Simulation summary

ordered Zr0.5Ti0.5N in P3m1 by DFT (PBE) -> density of states N(E) averaged over approximately E_F ± 0.4 eV 0.394 states/eV per atom
K2CdF2I2 in P4/mmm by DFT-LDA -> direction-averaged hole mass m_h (harmonic mean) 0.685 m₀
LaHf2TaO8 in I-4, on the lattice of LuHf2TaO8 by DFT (PBE) -> direction-averaged hole mass m_h (harmonic mean) 2.206 m₀
fcc titanium by AM05 -> mean atomic volume 16.7 Å³ per atom; vs experiment: Ti (P63/mmc): volume 17.64 Å³/atom (diffraction)
Ni2In-type Cu2In, at 6 GPa by MS2 -> mean atomic volume 13.9 Å³ per atom
Ba2AuGaO4 in P4/mmm by DFT (PBE) -> density of states N(E) averaged over approximately E_F ± 0.2 eV 0.148 states/eV per atom
GaBAsSb in R3m by DFT (PBE) -> D_calc 5.463 g/cm³, average distance from each atom to its closest neighbor 2.245 Å, a 3.888 Å, cell parameter along the c axis 19.31 Å, ⟨d_NN⟩ (B site, 4-fold coordination) 2.297 Å
Mo2VReS8 in Pmm2 by PBE+D3(BJ) -> mean atomic volume 16.6 Å³ per atom
PdTe2 in Pa-3, at 1 GPa by MACE-MPA-0 (machine-learned potential) -> mean atomic volume 24.6 Å³ per atom; vs experiment: PdTe2 (P-3m1) at ambient pressure: volume 23.90 Å³/atom (113 K, diffraction)
B2 NbRu in Pm-3m by DFT (PBEsol) -> density of states N(E) averaged over approximately E_F ± 0.2 eV 1.542 states/eV per atom, mean Fermi speed 3.426 10⁵ m/s
In7N2P3As2 in Cm, -1.5% biaxial strain in the (010) plane by DFT (PBEsol) -> E_strained − E_unstrained 4.574 meV atom⁻¹, mean biaxial stress (tension positive) -2.104 GPa
ordered Mg0.2Zn0.8S in R3m, +3% biaxial strain in the (0001) plane by PBE+D3 -> effective mass of electrons 0.19 m₀
rocksalt cesium chloride by DFT-LDA -> mean atomic volume 38.2 Å³ per atom; vs experiment: volume 43.24 Å³/atom (diffraction)
Hf2Nb3CN4 in Immm by PET-OMAD-S (machine-learned potential) -> lowest zone-center optical phonon frequency (negative if imaginary) -41.31 cm⁻¹
wurtzite aluminum nitride by DFT-LDA -> Debye temperature from elastic constants 929.8 K; vs experiment: Debye temperature 903 K (hexagonal, from elastic constants, from single-crystal elastic constants)
GaNbC2 in R3m by MACE-MPA-0 (machine-learned potential) -> incompressibility 102 GPa
Ir3Co7 in P3m1 by DFT-LDA -> magnetic moment per atom 1.11 μB/atom
wurtzite zinc oxide in P63mc, -1.6% uniaxial strain along [1-100] by MACE-MPA-0 (machine-learned potential) -> lowest zone-center optical phonon frequency (negative if imaginary) 92.06 cm⁻¹
In2Te3 (indium(III) telluride), sheet, -1% biaxial strain in its plane by PBEsol+D3(BJ) -> density of states N(E) averaged over approximately E_F ± 0.2 eV 0.384 states/eV per atom
PbSnO2 in P4mm, +1% uniaxial strain along [001] by PBE+D3(BJ) -> effective mass of electrons 0.27 m₀
GeZr3O8 in Pmm2 by HSE06@PBE -> theoretical energy band gap 3.76 eV
ThCr2Si2-type SrPd2Sb2 in I4/mmm, +1.5% biaxial strain in the (001) plane by r2SCAN meta-GGA -> density of states N(E) averaged over approximately E_F ± 0.2 eV 0.356 states/eV per atom
TiSiO4 (titanium orthosilicate) in C2 by DFT (PBEsol) -> ⟨d_NN⟩ (Ti site, 4-fold coordination) 1.801 Å
2H-SiC in P63mc, +0.75% biaxial strain in the (0001) plane by Vashishta (force field) -> mean atomic volume 10.3 Å³ per atom; vs experiment: unstrained SiC (P63mc): volume 10.34 Å³/atom (diffraction)
SrNi3Tl3 in Pmmn by DFT (PBE) -> a 4.217 Å, lattice parameter b 7.858 Å, cell parameter along the c axis 8.807 Å
ordered Cd0.5Zn0.5S in P-4m2 by PBEsol+U -> direction-averaged hole mass m_h (harmonic mean) 0.340 m₀
Cu2CdSnO4 in C2/m, +2% biaxial strain in the (001) plane, other dimensions held by DFT (PBEsol) (remark: doubtful) -> shortest Cu–X distance (X in the first shell) 1.872 Å, distance from copper to the furthest atom in its first coordination sphere 1.882 Å
Li3N (lithium nitride) in P6/mmm by PET-OMAD-S+D3(BJ) (machine-learned potential) -> lowest zone-center optical phonon frequency (negative if imaginary) -110.1 cm⁻¹
CdHgPBr in Pmm2, at 8 GPa by B3LYP -> theoretical E_g (direct) 2.693 eV
Mg2Zn3O5 in Imm2, -1.5% biaxial strain in the (010) plane by r2SCAN meta-GGA -> effective mass of electrons 0.28 m₀
K3Mn2ZnF9 in P4/mmm by PBE+U -> magnetic moment per atom 0.00 μB/atom
ordered WS1.5Se0.5 in P3m1 by PBE+D3(BJ) -> lowest zone-center optical phonon frequency (negative if imaginary) 28.55 cm⁻¹, mean high-frequency relative permittivity 12.08, n_avg (long-wavelength limit, mean over directions) 3.475